{"compound": "W4S7Te", "space_group": "#156", "system": "-3% [11-20] uniaxial strain", "method": "PBE+D3(BJ)", "theoretical bandgap energy [eV]": 0.39}
{"compound": "AgAlO2", "space_group": "#160", "system": "at 1.5 GPa", "method": "LDA", "theoretical bandgap energy [eV]": 1.20, "lab value": "AgAlO2 (Pna21) at ambient pressure: band gap 2.95 eV (powder)"}
{"compound": "Pt2NiAg2Cu7", "space_group": "#25", "system": "under biaxial strain of -1% in the (001) plane", "method": "r2SCAN", "theoretical bandgap energy [eV]": 0.00}
{"compound": "Zr2Se3S", "space_group": "#8", "system": "under biaxial strain of -0.5% in the (100) plane", "method": "HSE06@PBE", "theoretical bandgap energy [eV]": 0.84}